With DFT-LDA, we obtain for NaLiSrSiO4 (space group I-4) (-3% biaxial strain in the (001) plane, other dimensions held) a computed minimum vertical band gap of 5.282 eV.

Calculations on stannite-type CZTS with PET-OMat-S (machine-learned potential) yield an average volume per atom of 20.3 Å^3/atom. Experimentally, Cu2ZnSnS4 (I-4) has a volume of 20.02 Å³/atom (293 K, diffraction).